{"formula": "C38-type manganese aluminum germanide", "xc": "PBEsol+DMFT", "largest local d moment surviving at long times in the paramagnet [Bohr magnetons]": 2.109, "largest instantaneous d-shell magnetic moment [Bohr magnetons]": 2.685}
{"formula": "ZrPtSe2Te2", "sg": "P-3m1", "case": "neutral Te interstitial, 24-atom cell, from the pure elements", "xc": "PET-OMat-S (machine-learned potential)", "remark": "doubtful: it includes the strain energy of another functional's geometry", "formation enthalpy [eV]": 2.25}
{"formula": "LaTaSi3", "sg": "P63/mmc", "xc": "DFT-r2SCAN", "unit-cell parameter a [Å]": 6.210, "unit-cell parameter c [Å]": 5.804, "ρ_calc [g/cm³]": 6.923, "mean nearest-neighbour distance [Å]": 2.600, "shortest interatomic distance [Å]": 2.414}
{"formula": "KCN6O2", "sg": "P-1", "case": "(010) surface, 12.1 Å film", "xc": "HISS", "calculated energy gap [eV]": 5.25}
{"formula": "Ca2Cu3ZnGe4", "sg": "P-4m2", "case": "neutral missing Ca atom, 30-atom cell", "xc": "BEEF-vdW", "mean density of states in a window of roughly ±0.4 eV centred on EF [states/eV per atom]": 0.366}
{"formula": "ScPd2Cu", "sg": "I4/mmm", "case": "(100) surface, 8.0 Å film", "xc": "DFT-PBEsol", "remark": "doubtful", "mean density of states in a window of roughly ±0.2 eV centred on EF [states/eV per atom]": 0.492}
{"formula": "ordered Mg0.5Zn1.5SiO4", "sg": "C2", "case": "neutral Mg-on-Zn antisite (site 1 of 2), 28-atom cell, from the pure elements", "xc": "PET-OMat-S+D3(BJ) (machine-learned potential)", "formation enthalpy [eV]": -2.79}
{"formula": "B19 VPt", "sg": "Pmma", "experimental value": "VPt (P4/mmm): volume = 14.08 Å³/atom (diffraction)", "xc": "DFT-PBEsol", "atomic volume [Å3/atom]": 13.8}
{"formula": "MgZn2P2", "sg": "P-3m1", "case": "(11-20)-oriented surface, 5.9 Å film", "xc": "HISS", "calculated energy gap [eV]": 1.51}
{"formula": "Sc2Ni5Cu5", "sg": "Pmmm", "case": "neutral missing Ni atom (next to 5 Cu and 3 Ni), 24-atom cell", "xc": "DFT-r2SCAN", "mean density of states in a window of roughly ±0.4 eV centred on EF [states/eV per atom]": 0.677}
{"formula": "Sc8Si3Te4Se", "sg": "R-3m", "case": "neutral missing Te atom (site 1 of 2), 32-atom cell", "xc": "HISS", "mean density of states in a window of roughly ±0.4 eV centred on EF [states/eV per atom]": 0.297}
{"formula": "Zr2Ta3Si4", "sg": "P21/c", "case": "(010) surface, 10.2 Å film", "xc": "DFT-r2SCAN", "mean density of states in a window of roughly ±0.2 eV centred on EF [states/eV per atom]": 0.471}